When Pt2ZnGe2 (#164) (under 4 GPa) is calculated with HSE06, the atomic volume is 16.4 A^3/atom.
We ran r2SCAN on Pt2AgAuGa4 (#6) (biaxial ε_∥ = +1%, (010) plane) and found that its atomic volume is 16.8 A^3/atom.
When Ta8Si (#139) is calculated with PBEsol, the atomic volume is 17.2 A^3/atom.
When Zr4AuHgC2 (#187) is calculated with r2SCAN (remark: doubtful), the atomic volume is 17.5 A^3/atom.
When In5HfN6 (#12) is calculated with PET-OMat-S (machine-learned potential), the atomic volume is 13.2 A^3/atom.
When bismuth tungstate (#41) (biaxial ε_∥ = -2%, (100) plane) is calculated with r2SCAN, the atomic volume is 13.5 A^3/atom. Experiment gives unstrained Bi2WO6 (Pca21) a volume of 13.53 Å³/atom (296 K, diffraction).
When Ti2Au4Cd3 (P-3m1) is calculated with SOGGA, the atomic volume is 17.4 A^3/atom.
When YRu3Ni2 (#191) is calculated with PBEsol, the atomic volume is 15.0 A^3/atom.
When niobium diphosphide (#12) (biaxial ε_∥ = -2%, (010) plane) is calculated with HSE06, the atomic volume is 15.3 A^3/atom.
When TcAuF6 (R-3) is calculated with WC, the atomic volume is 14.4 A^3/atom.
When AgNSiO (#63) is calculated with LDA, the atomic volume is 15.4 A^3/atom.
When antimony(V) oxide (#15) is calculated with MACE-MPA-0 (machine-learned potential), the atomic volume is 12.0 A^3/atom. As measured, it has a volume of 11.37 Å³/atom (diffraction).
When MgZnBi4Se8 (#160) is calculated with MACE-MPA-0 (machine-learned potential), the atomic volume is 30.0 A^3/atom.
When tin disulfide (#227) is calculated with MACE-MPA-0 (machine-learned potential), the atomic volume is 23.8 A^3/atom.
When MnNi2Al3 (#123) is calculated with PET-OMat-S (machine-learned potential), the atomic volume is 12.4 A^3/atom.
We ran HSE06+D3 on C12H4N2Se2 (P-1) and found that its atomic volume is 13.5 A^3/atom.
We ran LDA on Pt7Sn (#225) and found that its atomic volume is 15.3 A^3/atom.
When Al3B5N5As3 (P3m1) is calculated with rev-vdW-DF2, the atomic volume is 11.2 A^3/atom.
We ran HSE06 on PbSe (Pm-3m) and found that its atomic volume is 26.4 A^3/atom. Experimentally, PbSe (Fm-3m) has a volume of 28.45 Å³/atom (120 K, diffraction).
We ran AM05 on rock-salt indium monotelluride ([111] axis strained uniaxially by -1.2%) and found that its atomic volume is 29.7 A^3/atom. Experimentally, unstrained InTe (Fm-3m) has a volume of 29.22 Å³/atom (diffraction).
When CoTeCl (#11) is calculated with r2SCAN+rVV10, the atomic volume is 21.5 A^3/atom.
We ran rVV10 on C6H4S4 (#14) (under 6 GPa) and found that its atomic volume is 11.1 A^3/atom. Experiment gives C6H4S4 (P21/c) at ambient pressure a volume of 13.96 Å³/atom (150 K, diffraction).
When delta-titanium hydride (#225) ([110] axis strained uniaxially by +1%) is calculated with LAK, the atomic volume is 7.3 A^3/atom. Experiment gives unstrained TiH2 (Fm-3m) a volume of 7.42 Å³/atom (diffraction).
When Ti2Ta5 (R-3m) (+2% uniaxial strain along [11-20]) is calculated with EAM (force field), the atomic volume is 18.0 A^3/atom.
We ran PBEsol on tantalum phosphide (#63) (biaxial ε_∥ = +1%, (001) plane) and found that its atomic volume is 15.1 A^3/atom.
When germania (#194) is calculated with rigid-ion Morse (force field), the atomic volume is 20.8 A^3/atom. Experimentally, GeO2 (P42/mnm) has a volume of 9.26 Å³/atom (diffraction).
We ran GAM on LaYCu2O4 (#164) and found that its atomic volume is 17.5 A^3/atom.
We ran r2SCAN+D3(BJ) on Pt3TaTeSe7 (#6) and found that its atomic volume is 22.7 A^3/atom.
We ran PET-MAD-S 1.6 (machine-learned potential) on antiperovskite Lu3AlC and found that its atomic volume is 20.7 A^3/atom.
We ran PBEsol on Zn4S3Te (R3m) (at 6 GPa) and found that its atomic volume is 19.8 A^3/atom.
When Cu3SbTe4 (P-43m) is calculated with SOGGA, the atomic volume is 26.8 A^3/atom.
When Ti4TaCrB4 (#156) is calculated with PBEsol, the atomic volume is 12.9 A^3/atom.